Simulation summary

Q: What does PET-MAD-S 1.6 (machine-learned potential) give for Ta (Im-3m)?
A: The longitudinal speed of sound in a polycrystal is 3.331 km/s, the transverse speed of sound in a polycrystal is 1.469 km/s and the elastic Debye temperature is 187.9 K.
As measured, it has a longitudinal speed of sound of 4.16 km/s (polycrystal), a transverse speed of sound of 2.039 km/s (300 K, Hill average of single-crystal elastic constants) and a Debye temperature of 240 K (bcc).

Q: What does DFT-PBEsol give for a neutral H interstitial in CuPt-ordered In2PAs (R3m) (28-atom cell)?
A: The largest shift of a host atom is 0.557 Å.

Q: What does DFT-PBEsol give for a Sn-for-As substitution in InGaAsSb (No. 160) (under +1.5% of biaxial strain in the (0001) plane (on the ordered crystal's own axes), 1 in 7) (remark: doubtful: it includes the strain energy of another functional's geometry)?
A: The substitution energy is 0.31 eV.

Task: estimate the DFT-PBEsol result for the (110) surface of rock-salt ZrN (Fm-3m) (8.1 Å film) (remark: doubtful: it includes the strain energy of another functional's geometry).
Answer: surface energy 2.90 J/m²

Task: estimate the DFT (LDA) result for a neutral vacancy on the C sublattice (site 6 of 8) in TiMo$_{2}$SiC$_{4}$ (No. 156) (48-atom cell, from the pure elements) (remark: doubtful: it includes the strain energy of another functional's geometry).
Answer: formation energy 0.70 eV

Task: estimate the HSEsol result for the (100) surface of CaHfO$_{2}$Te (No. 107) (7.6 Å film).
Answer: computed band gap 1.80 eV

Task: estimate the DFT-PBE result for t-zirconium(IV) oxide.
Answer: computed smallest direct gap 4.168 eV
In experiments on ZrO2 (tetragonal, P42/nmc), the smallest direct gap is 5.87 eV (film, nanostructure, 5 nm layers in Al2O3 nanolaminate, Al2O3 absorption subtracted, optical transmission and reflection).

Task: estimate the PBE+rVV10L result for a neutral vacancy on the Ca sublattice in fluorite calcium difluoride (24-atom cell, F-rich) (remark: doubtful: it includes the strain energy of another functional's geometry).
Answer: formation energy 1.92 eV

Q: What does DFT (LDA) give for a 2D slab of 2H-tungsten(IV) telluride (1 layer)?
A: The ionization energy is 4.94 eV.

Q: What does PBE+D3(BJ) give for SnSeS (No. 1)?
A: The lattice constant a is 6.499 Å, the lattice constant b is 6.500 Å, the lattice constant c is 7.002 Å, the density is 5.279 g/cm³, the mean distance to the nearest neighbour is 2.626 Å and the mean spacing of the layers is 5.926 Å.

Task: estimate the PBEsol+D3(BJ) result for the (10$\bar{1}$0) surface of Mg$_{6}$S$_{3}$Te$_{2}$Se (No. 157) (12.8 Å film).
Answer: ionization energy 5.98 eV

Task: estimate the DFT (r2SCAN) result for B substituting for C (site 1 of 2) in Si4C3Ge (Amm2) (16.7% B).
Answer: density of states within about 0.4 eV of the Fermi level 0.087 states/eV per atom

Q: What does DFT-PBEsol give for the (100) surface of ordered Mg$_{0.2}$Zn$_{0.8}$O (No. 82) (10.8 Å film)?
A: The electron affinity is 4.84 eV.
As measured, Mg0.2Zn0.8O (P63mc) has an electron affinity of 3.7 eV (film, UPS and UV-vis Tauc gap).

Q: What does PW91 give for zirconium(IV) silicate (ZrSiO$_{4}$) (No. 216)?
A: The volume is 23.9 Å³ per atom.
In experiments on ZrSiO4 (I41/amd), the volume is 10.95 Å³/atom (diffraction).

Task: estimate the MS2 result for the (100) surface of GeSi$_{2}$ (No. 12) (17.5 Å film, hydrogen-capped).
Answer: computed smallest direct gap 1.253 eV

Q: What does DFT (r2SCAN) give for the (110) surface of TiTaRu2 (P4/mmm) (4.3 Å film)?
A: The surface energy is 2.36 J/m².

Q: What does DFT-PBEsol give for an Al-for-Hf substitution in Mg$_{2}$GeHfO$_{6}$ (No. 146) (1 in 4)?
A: The substitution energy is 3.83 eV.

Task: estimate the DFT-PBEsol result for ZrNbC$_{2}$ (No. 166).
Answer: volume 11.8 Å³ per atom

Q: What does DFT-PBE give for the (111) surface of Co (Fm-3m) (12.2 Å film)?
A: The magnetic moment is 1.68 μB per atom.

Task: estimate the SevenNet-l3i5 (machine-learned potential) result for the (100) surface of Ca$_{2}$MgPtPd (No. 44) (4.3 Å film).
Answer: surface energy 0.67 J/m²

Q: What does DFT-PBE give for Mn$_{3}$VFe$_{4}$Co$_{4}$Si$_{4}$ (No. 215)?
A: The density of states within about 0.4 eV of the Fermi level is 0.542 states/eV per atom, the spin polarisation near the Fermi level is 78.25 %, the largest spin moment on one atom is 2.762 μB and the energy of mixing from VFeCoSi and MnFeCoSi in the F-43m structure is -13.32 meV/atom.

Task: estimate the r2SCAN+D3(BJ)-ATM result for a 2D slab of Pt$_{3}$S$_{2}$Se$_{4}$ (No. 12) (2 layers).
Answer: electron affinity 4.62 eV

Task: estimate the hybrid DFT (HSE06) result for the (10-10) surface of wurtzite InN (P63mc) (15.3 Å film).
Answer: computed smallest direct gap 0.820 eV
In experiments on bulk InN (wurtzite, P63mc), the band gap is 0.7 eV (298 K, approximate).

Task: estimate the DFT-PBE result for the (100) surface of CuAlH$_{4}$ (No. 65) (5.9 Å film).
Answer: distance between the film's outermost nuclei 5.737 Å and shortest distance between two atoms 1.656 Å

Task: estimate the PET-OMat-S (machine-learned potential) result for Pb substituting for Al in Cu2InAlO4 (P-3m1) (1 in 4).
Answer: substitution energy 5.32 eV

Task: estimate the DFT-PBEsol result for a B-for-C substitution in Si$_{2}$CO$_{6}$ (No. 5) (25% B).
Answer: net spin moment of the cell 0.976 μB and largest spin moment on one atom 0.146 μB

Task: estimate the DFT (r2SCAN) result for an As-for-Si substitution (site 2 of 2) in Ge$_{5}$Si (No. 146) (1 in 4) (remark: doubtful: it includes the strain energy of another functional's geometry).
Answer: substitution energy 0.39 eV

Task: estimate the r2SCAN+rVV10 result for Hf2Ti4C3N3 (Cm).
Answer: density of states within about 0.4 eV of the Fermi level 0.295 states/eV per atom

Task: estimate the DFT-PBE result for Pd$_{3}$Ni$_{3}$Ge$_{2}$Si (No. 6).
Answer: density of states within about 0.4 eV of the Fermi level 0.305 states/eV per atom

Q: What does DFT-PBE give for a Sb-for-Ge substitution (site 2 of 6) in PbSi$_{5}$Ge$_{6}$ (No. 156) (1 in 18)?
A: The lattice constant a is 4.046 Å, the lattice constant c is 20.27 Å, the mean distance from the doped site to its 4 nearest neighbours is 2.630 Å and the change in volume per atom is 1.468 %.

Q: What does DFT-PBE give for the (11$\bar{2}$0) surface of SnGeSeTe (No. 160) (6.4 Å film)?
A: The electron affinity is 4.18 eV.

Q: What does DFT-PBEsol give for the (010) surface of In$_{2}$Ga$_{2}$PAs$_{3}$ (No. 8) (4.1 Å film)?
A: The computed band gap is 1.61 eV.